Computed values

formula, symmetry, case, theory, remark, result, experiment
Ba2ZnAl7, No. 115, "K replacing Ba, on 1 of 8 sublattice sites", DFT (r2SCAN), -, density of states within about 0.4 eV of the Fermi level 0.298 states/eV per atom, -
PtAgCuAl3, No. 25, "neutral Al antisite on the Cu site, calculated in a cell of 24 atoms", AM05, -, density of states within about 0.4 eV of the Fermi level 0.377 states/eV per atom, -
Hf2VC3, No. 139, "(110) surface, 9.0 Å thick", hybrid DFT (HSE06), -, density of states within about 0.2 eV of the Fermi level 0.217 states/eV per atom, -
Sc2NiGa, -, "(110) film, about 9 Å thick (on the ordered crystal's own axes), with Pd for the outermost Ni", DFT-PBEsol, -, density of states within about 0.2 eV of the Fermi level 0.772 states/eV per atom, -
MgPt2Ga, No. 194, "neutral interstitial Pt, 32-atom supercell, referenced to the pure elements", PET-OMat-S (machine-learned potential), -, defect formation energy -0.90 eV, -
CeAl2Ge2, P-3m1, "(11-20) surface, 8.5 Å film", optB86b-vdW+SOC, doubtful: it includes the strain energy of another functional's geometry, surface energy 1.12 J/m², -
Ti6PtGe2, No. 189, "(10-10) surface, 12.4 Å thick", r2SCAN+SOC, -, density of states within about 0.2 eV of the Fermi level 1.191 states/eV per atom, -
Pb3CdSn2Te6, No. 6, -, TM, -, density of states within about 0.4 eV of the Fermi level 0.103 states/eV per atom, -
La3ScAs4Te4, No. 6, -, MACE-MPA-0 (machine-learned potential), -, shear modulus (Hill average) 30.46 GPa; Young's modulus (Hill average) 77.34 GPa; highest zone-centre vibration of the computed cell 191.3 cm⁻¹; energy of mixing from ScAsTe and LaAsTe in the Pnma structure 22.21 meV/atom; Poisson's ratio (Hill average) 0.270; longitudinal speed of sound in a polycrystal 3.881 km/s, -
Nb5Ru6Pt, No. 71, "(001) surface, 19.0 Å thick", hybrid DFT (HSE06), doubtful: it includes the strain energy of another functional's geometry, surface energy 2.81 J/m², -
KHfCl3, No. 194, -, MACE-MPA-0 (machine-learned potential), -, energy of formation -1.56 eV per atom, -
AgBr3, R-3m, "(11-20) surface, 4.2 Å film", DFT-PBEsol, -, surface energy 0.06 J/m², -
RbTmO2, R-3m, "(11-20) surface, 3.4 Å film", mBEEF, -, net moment 0.50 μB per atom, -
Zr6AlGa2N3, C2/m, -, DFT (LDA), doubtful: it includes the strain energy of another functional's geometry, energy of mixing from Zr2GaN and Zr2AlN in the R-3m structure 4.015 meV/atom, -
IrPtSn4, No. 123, "(101) surface, 14.8 Å thick", DFT-PBEsol, -, surface energy 0.76 J/m², -
discandium trisulfide (Sc2S3), No. 15, -, DFT (LDA), -, calculated widest gap near the Fermi level 0.850 eV; calculated gap between filled and empty levels 0.850 eV, Sc2S3 (Fddd): band gap 2.8 eV
distrontium stannate (Sr2SnO4), No. 64, -, r2SCAN+D3(BJ), -, energy of formation -2.71 eV per atom, -
SnGeTe2, -, "S substituting for Te (5-fold site) in a sheet, 1 in 18", hybrid DFT (HSE06), doubtful: it includes the strain energy of another functional's geometry, substitution energy -0.38 eV, -
Y3TaPt12, No. 123, "neutral Ta antisite on the Y site (site 2 of 2), 32-atom supercell, referenced to the pure elements", vdW-DF3-opt2, doubtful: it includes the strain energy of another functional's geometry, defect formation energy 1.33 eV, -
GdCuOSe, No. 129, "(100) surface, 7.8 Å thick", HISS, -, ionization potential 4.42 eV, -
Sc3RhAu2, P4/mmm, "neutral Rh vacancy, 24-atom cell, from the pure elements", DFT-PBEsol, -, defect formation energy 2.44 eV, -
ordered Hg0.8Zn0.2Se0.4Te0.6, No. 160, "(11-20) surface, 6.6 Å thick", PET-MAD-S 1.6 (machine-learned potential), -, surface energy 0.19 J/m², -
K2Te5, No. 12, "neutral Cu interstitial defect, potassium-rich, 28 atoms/cell", DFT-PBEsol, -, defect formation energy 0.41 eV, -
ScAuSi, P-6m2, -, DFT-PBEsol, -, volume 17.3 Å³ per atom, volume 17.42 Å³/atom (diffraction)